First-principles data

crystal	symmetry	system	theory	remark	result	observed
γ-Nb₄N₃	I4/mmm, tetragonal	-	PET-MAD-S 1.6 (machine-learned potential)	-	volume 12.0 Å³ per atom	-
NbPt₂	Immm, orthorhombic	-	DFT-HSE06	-	volume 15.6 Å³ per atom	volume = 15.60 Å³/atom (diffraction)
Ta₂S₅	C2/c, monoclinic	-	DFT-r2SCAN	-	lattice constant a 15.18 Å; lattice constant b 6.233 Å; lattice constant c 6.721 Å; density 5.666 g/cm³; mean distance to the nearest neighbour 2.299 Å; β of the conventional cell 105.7 °	-
MgHgZn₃S₅	R3m, rhombohedral	-	PET-OMat-S+D3(BJ) (machine-learned potential)	without LO-TO splitting	highest zone-center phonon frequency 395 cm⁻¹	-
Ti3NbCu2Al6	R3m	-	DFT-r2SCAN	-	density of states within about 0.4 eV of the Fermi level 0.712 states/eV per atom; highest zone-centre vibration of the computed cell 544.6 cm⁻¹; energy of mixing from Nb2CuAl3 and Ti2CuAl3 in the R-3m structure 17.69 meV/atom	-
Mg₂NiAu	Fm3̄m, cubic	-	vdW-DF2	without LO-TO splitting	highest zone-center phonon frequency 293 cm⁻¹	-
β′-molybdic oxide	P2₁/c, monoclinic	+2.25% shear strain between [010] and [001]	DFT-r2SCAN	doubtful: the cell may not be fully relaxed	static dielectric constant 226.8	unstrained MoO3 (Pnma): static permittivity = 35 (298 K)
BeCd₂Te₃	Cmc2₁, orthorhombic	on the lattice of BeHg2Te3	DFT-HSE06	-	theoretical smallest direct gap 2.241 eV	-
Ca₂In₄S₅O₃	Cm, monoclinic	-	DFT-HSE06	doubtful: it includes the strain energy of another functional's geometry	energy of mixing from CaIn2O4 and CaIn2S4 in the Fd-3m structure 73.80 meV/atom	-
cesium tetrahydroborate (CsBH₄)	F4̄3m, cubic	-	DFT-PBEsol	-	formation energy -0.41 eV per atom	CsBH4 (Fm-3m): formation enthalpy = -63 kcal/mol, or -0.455 eV/atom
As₄O₂Se₃S	P1, triclinic	-	HSE06+D3(BJ)	-	formation energy -0.43 eV per atom	-
In₄Al₂PAs₅	P3m1, trigonal	-	TASK	-	mean electron effective mass 0.10 electron masses	-
TaNbZnNi	P4mm	-	DFT-PBEsol	-	resistivity at 300 K 32.8 μΩ cm	-
wurtzite CdO	P63mc	-	DFT-PBEsol	-	lowest optical phonon at the zone centre (negative if imaginary) 54.72 cm⁻¹; mean lattice thermal conductivity at 300 K 13.92 W/(m K); lattice thermal conductivity across the c axis at 300 K 12.25 W/(m K); lattice thermal conductivity along the c axis at 300 K 17.25 W/(m K); mean lattice thermal conductivity at 300 K with a single isotope of each element 14.43 W/(m K)	-
Pb₃Hg₂SSe₄	R3m, rhombohedral	-	DFT-r2SCAN	-	formation energy -0.37 eV per atom	-
AlNi3Pt4	I4/mmm	-	PET-OMat-S (machine-learned potential)	-	formation energy -0.38 eV per atom	-
Hf₂WB₂	P4/mbm, tetragonal	-	DFT-r2SCAN	-	volume 13.3 Å³ per atom	-
Ag₂ZrCl₆	R3̄, rhombohedral	+2% biaxial strain in the (0001) plane	r²SCAN+D3(BJ)	-	volume 24.9 Å³ per atom	-
Cs₂Hg₃Hf₂S₈	P1̄, triclinic	-	DFT-r2SCAN	-	lowest optical phonon at the zone centre (negative if imaginary) 15.78 cm⁻¹	-
Cr2RhAu5	I4/mmm	-	DFT-r2SCAN	-	lowest optical phonon at the zone centre (negative if imaginary) 60.86 cm⁻¹	-
Zn2CdSe2Te	Cmc21	-	DFT-HSE06	-	volume 26.8 Å³ per atom	-
KTlH₂F₄	I422, tetragonal	-	PET-MAD-S 1.6 (machine-learned potential)	-	shear modulus (Hill average) 10.41 GPa; Young's modulus (Hill average) 28.17 GPa; elastic constant C11 45.05 GPa; elastic constant C12 25.90 GPa; elastic constant C13 23.90 GPa; elastic constant C33 50.89 GPa	-
SrNi₂As₂	I4/mmm, tetragonal	-1.5% biaxial strain in the (100) plane	DFT-HSE06	-	volume 17.0 Å³ per atom	-
TiHfZn₄	F4̄3m, cubic	on the lattice of TiNbZn4	PBEsol+DMFT	-	largest lasting moment of a d shell in the paramagnet 0.990 μB; largest instantaneous moment of a d shell 1.915 μB; mass enhancement of the quasiparticles 1.584	-